1. I1 O1 Sb1 (Pnma): hybrid DFT (HSE06) theoretical smallest direct band-gap energy Eg,dir 2.78 eV
2. infinite-layer CaCuO2: DFT (r2SCAN) rms Fermi velocity 7.03 10⁵ m/s, r2SCAN plasma frequency spread Δωp (max − min) 4.69 eV
3. Ba2 I1 P1 (R-3m): r²SCAN+rVV10 net spin moment 0.0 Bohr magnetons per atom
4. LaBe2Al (R3m): DFT (PBEsol) ωln 17.9 meV, clean-limit London penetration depth 69 nm, coherence length ξ of the defect-free superconductor 1342 nm, λ⟨ω²⟩ 353 meV²
5. Br6 Cs2 W1 (Fm-3m): r²SCAN+rVV10 average volume per atom 34 Å3/atom; vs experiment: volume 34.34 Å³/atom (diffraction)
6. Sn2OF2 (C2/m): hybrid DFT (HSE06) theoretical electronic band gap 3.4 eV
7. C4 K1 Tl1 (P-3m1): DFT (r2SCAN) net spin moment 0.0 Bohr magnetons per atom
8. Cl2 H1 Li1 (R-3m): DFT (r2SCAN) calculated density 1.81 g/cm3, energy relative to the most stable decomposition products 42 meV atom⁻¹, atomisation energy per atom 2.91 eV atom⁻¹
9. As1 Ba1 F1 Mn1 (P4/nmm): r²SCAN+rVV10, averaged at 300 K avg. mh* 0.72 m0
10. Sr4CdZnP4 (P21/m): DFT (r2SCAN) average volume per atom 26 Å3/atom
11. Ba2 Bi1 Li3 Te3 (Pmm2): r²SCAN+rVV10 minimum plasma frequency over all directions 0.16 eV, maximum directional plasma frequency ωp,max 4.74 eV, rms Fermi velocity 11.94 10⁵ m/s, ρ0λ 39.6 10⁻¹⁶ Ω m², ρ0λ along the optimal transport axis 26.2 10⁻¹⁶ Ω m², spin polarization of the current (negative for minority spin) 0.0 %
12. Bi2 Cd1 O6 Sn1 (R3): DFT (r2SCAN) heat of formation -1.4 eV atom⁻¹
13. Na1 S2 Y1 (Fd-3m): DFT (r2SCAN) heat of formation -2.1 eV atom⁻¹
14. Li1 Ni2 Ti1 (Fm-3m), wavelength: 295, thickness: 10: r²SCAN, for the best-conducting or the mean polarisation (remark: above a zero of ε1 at 1.50 eV that is too damped to count) lowest plasmon energy ħω_p (highest-conductivity or averaged polarization) 9.66 eV
15. Na3 O4 P1 (Pnma): DFT (r2SCAN) theoretical electronic band gap 4.9 eV
16. Ir1 Ru1 Sb2 (P21/m), element: Sb: a learned potential, harmonic, on a structure that the potential relaxed and DFT didn't minimum optical mode frequency at Γ from a machine-learning force field (MLFF, imaginary modes negative) 71 cm-1, highest zone-centre mode wavenumber from an ML force field neglecting LO/TO splitting 244 cm-1, lowest phonon frequency at cell-doubling wavevectors from a machine-learning potential (negative if imaginary) 53 cm-1, frequency of the most unstable phonon mode with a machine-learned interatomic potential (negative, or 0 if all modes are stable) 0 cm-1, highest phonon wavenumber calculated with a machine-learning force field 259 cm-1, average phonon frequency from a machine-learning interatomic potential 155 cm-1
17. Au1 K1 Na1 (Pnma): DFT (r2SCAN) net spin moment 0.0 Bohr magnetons per atom
18. LiScF4 (P2/c): DFT (r2SCAN) shear modulus 28.2 GPa, elastic modulus (E) 71.4 GPa
19. Ba1 Si1 Zn1 (P63/mmc): phonons alone in PBEsol, at 300 K electronic mean free path ℓ at room temperature 6.5 nm
20. Cl1 O2 Pb1 Y1 (I4mm): DFT (r2SCAN) heat of formation -2.5 eV atom⁻¹
21. YZrN2 (R-3m): r²SCAN, from the optical spectrum free-carrier plasma frequency ωp 6.16 eV
22. Hg2 Mo2 O7 (P-1): r²SCAN with independent particles and HSE06's gap, at long wavelengths static birefringence Δn (IPA) 0.219, static refractive index in the independent-particle approximation 2.30
23. Hf1 Sn1 Te4 (Cmc21): DFT (r2SCAN) electron band mass 0.41 m0
24. CaNb2O4 (Pbcm): DFT (r2SCAN) mean sound velocity (Debye average) 4.34 km s⁻¹, maximum sound velocity over all directions 8.37 km s⁻¹, slowest speed of sound in any crystal direction 2.52 km s⁻¹, polycrystalline acoustic impedance 39.4 MRayl, Cahill–Watson–Pohl κL,min at room temperature 1.25 W m-1 K-1
25. As7 Cs1 K2 P4 (P1): r²SCAN+rVV10 average volume per atom 30 Å3/atom
26. Br2 Ge1 I2 Rb2 (I4/mmm): r²SCAN+rVV10 average volume per atom 38 Å3/atom
27. enargite-type Cu3PSe4, temperature: 300: Boltzmann equation in PET-MAD, on a structure that the potential relaxed and DFT didn't MLIP-BTE fraction of phonon thermal conductivity arising from intermode tunneling at room temperature 5 %, MLIP-BTE ratio of four-phonon to total scattering for heat-conducting modes at room temperature 11 %, cutoff MFP giving half of the total lattice thermal conductivity at room temperature by the BTE with a machine-learned force field 74.4 nm
28. HgCdPCl (C2/m): r²SCAN+rVV10 (remark: without LO-TO splitting) maximum zone-center phonon frequency (no LO-TO splitting) 363 cm-1
29. LuScAl2O6 (Pmc21): DFT (r2SCAN) average volume per atom 10 Å3/atom
30. F4 Po1 Sr1 (I4/mcm): DFT (r2SCAN) calculated density 6.01 g/cm3, energy relative to the most stable decomposition products 144 meV atom⁻¹, atomisation energy per atom 4.21 eV atom⁻¹
31. InCrTe3 (R3c): r²SCAN+rVV10 heat of formation -0.4 eV atom⁻¹
32. Ba5 Ga1 (P4/mmm): DFT (PBEsol) ωln 3.0 meV, clean-limit London penetration depth 121 nm, coherence length ξ of the defect-free superconductor 51 nm, spread of SC gap Δ(k) over the FS 80 %, λ⟨ω²⟩ 27 meV²